We ran HSE06 hybrid DFT on Ca2Si3O8 (space group C2/m) (fixed Ca2Ge3O8 cell) and found that its calculated smallest direct gap is 5.859 eV. When YLu2F3Br6 (space group C2/m) (-1% uniaxial strain along [001]) is calculated with PET-OMAD-S+D3(BJ) (machine-learned potential) (remark: without LO-TO splitting), the top optical phonon is 483 cm-1. When Hf2N2O (space group I4/mmm) is calculated with DFT (PBEsol), the energy of formation is -2.34 eV/atom. We ran r2SCAN meta-GGA on TlKTeSe4 (space group Cm) (+2.4% isotropic strain within the (001) plane) and found that its longest distance from Tl to its first shell of neighbours is 3.923 Å and its strain normal to the (001) plane is -1.812 %. We ran HSE06 hybrid DFT on Al5InP6 (space group C222) and found that its lowest optical phonon at the zone centre (negative if imaginary) is 95.42 cm⁻¹. We ran PET-OMat-S (machine-learned potential) on AgCuTlInSe4 (space group I-4) and found that its transverse speed of sound in a polycrystal is 1.647 km/s and its elastic Debye temperature is 181.9 K. When ramsdellite TiO2 (space group Pnma) is calculated with rigid-ion Morse (force field), the volume is 11.4 Å³/atom. As measured, it has a volume of 11.43 Å³/atom (diffraction). When SrAg2Se2 (space group P-3m1) is calculated with MS1, the calculated band gap is 0.87 eV.